When sodium oxide (Pn-3m) is calculated with LDA, the electron effective mass is 0.23 m_e. We ran PBEsol on Ti2W3Cu (C2) (at 12 GPa) and found that its atomic volume is 14.5 Å³ per atom. When an ultrathin sheet of MnFeTe2 (+1% uniaxial strain in its plane, at right angles to a shortest lattice vector) is calculated with PBEsol, the work function is 4.39 eV. We ran GFN1-xTB (tight binding) on MnP-type nickel monosilicide (+1% uniaxial strain along [010], other dimensions held) (remark: doubtful: it relaxed to a cell whose proportions differ from the given one's by over 8%) and found that its E(ε) − E(0) is 0.638 meV atom⁻¹ and its tension-positive uniaxial stress is 1.018 GPa. When BaSrAl7Ge (P4mm) (+2% biaxial strain in the (001) plane) is calculated with PET-OMat-S (machine-learned potential), the E(ε) − E(0) is 4.408 meV atom⁻¹ and the ⟨σ_∥⟩ (tension positive) is 1.401 GPa. When CuInSe2 (P-4m2) (at 1.5 GPa) is calculated with PBEsol, the atomic volume is 23.6 Å³ per atom. In experiments on CuInSe2 (I-42d) at ambient pressure, the volume is 24.30 Å³/atom (293 K, diffraction). When copper (Fd-3m) is calculated with PBEsol, the density of electronic states g(E) within roughly 0.2 eV on either side of the Fermi level is 0.314 states/eV per atom. When GaAlNAs (R3m) (+0.5% uniaxial strain along [0001]) is calculated with PBE+D3(BJ), the density of electronic states g(E) within roughly 0.2 eV on either side of the Fermi level is 0.158 states/eV per atom and the Fermi-surface average of v_F is 4.906 10⁵ m/s.